Calculated properties

spinel CoCr2O4 (space group Fd-3m); r²SCAN+rVV10, with HSE06's ε∞; low-frequency dielectric constant 10.4
delta-TaN (space group Fm-3m); vdW-DF-cx; V/N 10.5 Å3/atom [measured: TaN (P6/mmm): volume 11.31 Å³/atom (diffraction)]
α-Bi2O2(SeO3) (space group Aem2); HSE; high-frequency relative permittivity 4.25
Na2O (space group Fm-3m); RPBE; cell length a 5.694 angstrom [measured: a = 5.55 Å (fluorite, X-ray diffraction)]
LiSn2As2 (lithium tin arsenide) (space group R-3m); revPBE; cell length a 4.070 angstrom; c 26.051 angstrom
BiSbSe2Te (space group R3m); r²SCAN, corrected for spin-orbit coupling; theoretical energy gap 0.21 eV [measured: BiSbSe2Te (alloy, R-3m): band gap 0.16 eV (300 K, onset of infrared transmittance)]
Bi4GeTe7 (space group P-3m1); GGA-PBE; ΔH_f -0.21 eV atom⁻¹ [measured: formation enthalpy -191 kJ/mol (quantitative DTA)]
dineodymium tritelluride (space group Pnma); RPBE (remark: 4f levels left out); theoretical smallest valence-to-conduction band separation at the same k-point 0.10 eV [measured: Nd2Te3 (Th3P4 type, I-43d): band gap 0.6 eV]
C14 Mn2Sc; r²SCAN+D4; ΔH_f -0.14 eV atom⁻¹
tetragonal BiOBr (space group P4/nmm); rev-vdW-DF2; cell length a 3.944 angstrom; c 8.202 angstrom [measured: a = 3.93 Å (tP6)]
Zn2Mo3O8 (zinc molybdenum oxide) (space group P6_3mc); r²SCAN; V/N 11.0 Å3/atom [measured: volume 11.03 Å³/atom (293 K, diffraction)]
orthorhombic silicon(IV) selenide, structure relaxed with r2SCAN+rVV10; an optimally tuned hybrid with spin-orbit coupling; theoretical energy gap 3.43 eV [measured: SiSe2 (phase not stated): band gap 2.4 eV]
orthorhombic plumbous bromide; B3LYP; theoretical smallest valence-to-conduction band separation at the same k-point 4.40 eV [measured: band gap 4.1 eV (8 K, two-photon excitation spectroscopy)]
corundum-type divanadium trioxide; PBE0; theoretical smallest valence-to-conduction band separation at the same k-point 2.94 eV [measured: V2O3 (monoclinic, C2/c): optical gap 0.66 eV (low-temperature insulating phase)]
ilmenite NaBiO3 (space group R-3); RPBE; cell length a 5.725 angstrom; c 16.755 angstrom [measured: a = 5.567, c = 15.989 Å (ilmenite, powder neutron diffraction)]
YAlO3 (space group Pnma); HSE06+D3; theoretical smallest valence-to-conduction band separation at the same k-point 7.49 eV
orthorhombic PdS2 (space group Pbca); HSE; ΔH_f -0.40 eV atom⁻¹ [measured: formation enthalpy -19.4 kcal/mol (298 K)]
Al2Co3O12Si3 garnet; RPBE; cell length a 11.673 angstrom [measured: a = 11.46 Å (diffraction)]
GdPt intermetallic (space group Pnma); optB86b-vdW; ΔH_f -1.24 eV atom⁻¹ [measured: formation enthalpy -218.6 kJ/mol (powder, direct synthesis calorimetry)]
caesium tin iodide (space group Pnma); r²SCAN+D4 (remark: it relaxed far from the starting structure); theoretical energy gap 0.86 eV
sillenite-type Bi12O20Ti; PBE+D3; B_0 59 GPa
barium iridium trioxide (space group Pm-3m); PBE0; cell length a 4.007 angstrom [measured: a = 4.101 Å (diffraction)]
orthorhombic beryllium silicon nitride; rVV10; cell length a 5.015 angstrom; b-axis lattice constant 5.792 angstrom; c 4.722 angstrom [measured: a = 4.977, b = 5.747, c = 4.674 Å (diffraction, on the paper's own axes)]
NdAlGe (neodymium aluminum germanide) (space group I4_1md); HSEsol; Debye temperature 378 K
rock-salt silver monobromide (space group Fm-3m), structure relaxed at the r²SCAN level; r²SCAN with independent particles and G0W0's gap; high-frequency relative permittivity 4.85 [measured: electronic permittivity 4.62 (298 K)]
D022 niobium trialuminide; revPBE; ΔH_f -0.42 eV atom⁻¹
trilithium borate (space group P2_1/c); HSEsol; theoretical energy gap 7.26 eV
L21 GaHfPd2; GGA-PBEsol; ΔH_f -0.75 eV atom⁻¹
manganese selenophosphate (space group R-3); B3LYP (remark: it relaxed far from the starting structure; in its own antiferromagnetic order); net magnetic moment μ 0.00 Bohr magnetons per atom
vaesite (nickel disulphide); B3LYP; V/N 16.7 Å3/atom [measured: volume 15.33 Å³/atom (diffraction)]
filled skutterudite CeFe4P12; LAK; net magnetic moment μ 0.00 Bohr magnetons per atom
rock-salt RbBr (space group Fm-3m); PBE+D3; ΔH_f -1.80 eV atom⁻¹ [measured: formation enthalpy -389.2 kJ/mol (298 K, thermochemical table)]